r²SCAN+rVV10 run on Ge4F4I3Br in No. 8 finished: reciprocal of the direction-averaged inverse hole effective mass = 1.885 m0, largest normal-mode wavenumber at the simulation cell's Brillouin-zone center = 504.3 cm⁻¹
OFR2 run on Mg2Cd3S3Se2 in No. 160, -1.5% (0001) biaxial strain finished: calculated min. direct gap = 1.081 eV
LDA run on Cs3Au2Cl in No. 71 finished: electron effective mass m* = 0.49 m0
PBEsol run on SrPdAuAg in No. 119 finished: bulk modulus K = 82 GPa
PBEsol run on HfSc2Au in No. 123 (remark: without LO-TO splitting) finished: ω_max(Γ) = 202 cm⁻¹
HSE06 run on K2CdSiTe4 in I-42m finished: minimum optical phonon frequency ω_min at the Γ point (imaginary modes negative) = 45.57 cm⁻¹
PET-OMAD-S (machine-learned potential) run on PtCuPS2 in No. 36 finished: formation energy from the elements = -0.53 eV per atom
r²SCAN+rVV10 run on Sr4GeTeI2 in No. 10 (remark: doubtful: it includes the strain energy of another functional's geometry) finished: formation energy from the elements = -1.61 eV per atom
HSE06 run on SrAgGe3 in I4mm finished: minimum optical phonon frequency ω_min at the Γ point (imaginary modes negative) = 70.00 cm⁻¹
PBEsol+D3(BJ) run on CsBeBrCl2 in No. 9 (remark: doubtful) finished: reciprocal of the direction-averaged inverse hole effective mass = 2.409 m0
HSE06 run on CdZr2Al in P4/mmm finished: calculated E_g = 0.00 eV
PBEsol run on Rb2PdS2 in No. 71, uniaxial [100] strain of +1% finished: mean atomic volume = 25.7 Å³ per atom
WC run on Al3In2P4Sb in No. 1 (remark: doubtful: it includes the strain energy of another functional's geometry) finished: enthalpy of mixing ΔH_mix from the I-4 end members In5P4Sb and Al5P4Sb = 3.702 meV per atom
optB88-vdW run on Ti2S in No. 194 finished: D(E) averaged from about 0.2 eV below to about 0.2 eV above E_F = 0.723 states/eV per atom
HSE06+D3 run on CdI2-type vanadium diiodide, uniaxial [1-100] strain of -3% finished: magnetization M = 1.00 Bohr magnetons per atom
MACE-MPA-0 (machine-learned potential) run on In4SnSb in No. 99 finished: single-crystal elastic constant C11 = 36.78 GPa, single-crystal elastic constant C12 = 29.87 GPa, single-crystal elastic constant C13 = 26.77 GPa, single-crystal elastic constant C33 = 45.92 GPa, single-crystal elastic constant C44 = -1.19 GPa
r²SCAN+rVV10 run on HfVPtS6 in No. 156 finished: formation energy from the elements = -1.13 eV per atom
r²SCAN+D4 run on TeSe2 in No. 12, uniaxial [001] strain of +1% finished: mean atomic volume = 28.4 Å³ per atom
PBEsol run on NiCu in P-6m2 finished: mean atomic volume = 10.8 Å³ per atom
PBEsol run on LaMo5 in No. 123 (remark: without LO-TO splitting) finished: ω_max(Γ) = 246 cm⁻¹
r2SCAN run on GaAlN2 in No. 166, uniaxial [11-20] strain of +0.8% finished: length of lattice vector c = 14.31 angstrom, density = 5.839 g/cc, ⟨d_NN⟩ = 2.044 angstrom, minimum distance from N to its nearest neighbors = 2.029 angstrom, d_max from N to its first coordination shell = 2.106 angstrom, average strain perpendicular to the loading direction = -0.147 %
PET-MAD-S 1.6+D3(BJ) (machine-learned potential) run on LaH2I in R-3m (remark: without LO-TO splitting) finished: ω_max(Γ) = 1023 cm⁻¹
PBEsol+DMFT run on Co2Al5 in C2/m finished: largest paramagnetic-state d-shell local moment at long times = 0.095 μB, max. d-shell μ_inst = 1.345 μB, quasiparticle mass enhancement factor m*/m_b = 1.198
PBEsol run on HfTa2 in No. 191 finished: product of resistivity and electron mean free path in the ab plane = 6.353 10⁻¹⁶ Ω m², ρ × λ parallel to the c axis = 10.61 10⁻¹⁶ Ω m²
MACE-MPA-0 (machine-learned potential) run on Li2ZnSiSe2S2 in No. 5 (remark: without LO-TO splitting) finished: ω_max(Γ) = 459 cm⁻¹
optB86b-vdW run on Si2Sb2Te3Se3 in P1 finished: mean atomic volume = 29.3 Å³ per atom
HSE06 run on Sn3Ge2C in No. 119, uniaxial [001] strain of +2% finished: mean atomic volume = 24.1 Å³ per atom
LAK run on RbAsTe2 in No. 160 finished: calculated E_g = 1.00 eV
HSE06 run on β-lutetium pyrosilicate, 4 GPa finished: calculated E_g = 6.60 eV [measured: Lu2Si2O7 (C2/m) at ambient pressure: optical gap 7.15 eV (10 K, exciton peak in synchrotron VUV luminescence excitation)]
LDA run on Ni6Zn2N in No. 123 (remark: doubtful: it includes the strain energy of another functional's geometry) finished: formation energy from the elements = -0.24 eV per atom
PBEsol run on Au2CuSn in No. 6 finished: density = 13.39 g/cc, ⟨d_NN⟩ = 2.725 angstrom, a-axis length = 3.137 angstrom, unit-cell edge length b = 4.152 angstrom, length of lattice vector c = 5.488 angstrom, conventional unit cell angle β = 90.33 deg
DD-RSH-CAM run on La2SeSHF in P3m1, 1 + 1 superlattice finished: calculated E_g = 3.11 eV